Calculated properties

Crystal; Symmetry; Case; Functional; Remark; Result; experiment
WMoTe4; P-6m2; -; DFT-PBE; -; "calculated max. energy gap near EF 0.866 eV; calculated HOMO-LUMO gap 0.866 eV"; -
TiNb2Al9; C2/m; -; r²SCAN+rVV10; -; DOS near EF (about ±0.4 eV) 0.262 states/eV per atom; -
monoclinic gallium oxide(100); -; 12.1 Å thick; DFT-PBEsol; -; CBM depth below vacuum 5.24 eV; electron affinity 4 eV (single crystal, (100) face, photoemission spectroscopy)
SnSi5C6; P3m1; neutral Si vacancy (V_Si) (site 1 of 5), supercell of 48 atoms; DFT-PBEsol; -; "average nearest-neighbor outward relaxation at the defect site 0.244 Å; largest host-atom relaxation distance 0.373 Å"; -
ordered W0.5Mo0.5S2; Pm; freestanding sheet, layer number N = 1; PBE+D3(BJ); -; ionisation energy 5.81 eV; -
ZrSnTe4; -; freestanding sheet; DFT-r2SCAN; -; DOS near EF (about ±0.4 eV) 0.325 states/eV per atom; -
Os; P63/mmc; -; SCAN; -; DOS near EF (about ±0.4 eV) 0.552 states/eV per atom; -
ordered Zr0.5Ti0.5O2(100); C2/m; 5.1 Å thick; DFT-PBEsol; -; ionisation energy 5.97 eV; -
YNbO4 (yttrium niobate); P21; neutral Y self-interstitial (Y_i), vs. pure elements, 24 atoms/cell; MACE-MPA-0 (machine-learned potential); -; energy of formation 1.23 eV; -
ordered YSc0.5Al0.5N2; R3m; Ti-on-Y substitution (Ti_Y) (site 4 of 4), doped with 8.33% titanium; DFT-PBE; -; "unit cell dimension a 3.255 Å; unit-cell edge length c 63.35 Å; average distance from the dopant site to its 6 nearest neighbors 2.210 Å; change in average atomic volume -1.990 %"; -
Sn6As3I2Cl; C2/m; neutral I-on-As antisite defect (I_As) (site 2 of 2), vs. pure elements, 36 atoms/cell; PET-OMAD-S (machine-learned potential); -; energy of formation 0.14 eV; -
Cr2Si2TeS5; -; sheet; WC; "not the ground state; doubtful"; CBM depth below vacuum 4.55 eV; -
Al3Zn; Pm-3m; Cd-on-Al substitution (Cd_Al), 1 out of 24; DFT-PBE; -; substitution energy 0.47 eV; -
HfZrTiCN2; Amm2; -; DFT-PBEsol; doubtful: the k-mesh, or the interpolation on it, may be too coarse; DOS near EF (about ±0.4 eV) 0.298 states/eV per atom; -
willemite-II Si3N4; I-43d; neutral Si-on-N antisite, 28-atom cell; DFT-PBE; -; "average nearest-neighbor outward relaxation at the defect site 0.325 Å; largest host-atom relaxation distance 0.325 Å"; -
Pb3S2Se(100); C2/m; 19.3 Å thick; DFT-PBE; -; "average nearest-neighbor distance 2.869 Å; film thickness (nucleus to nucleus) 17.41 Å; shortest nearest-neighbor distance 2.682 Å"; -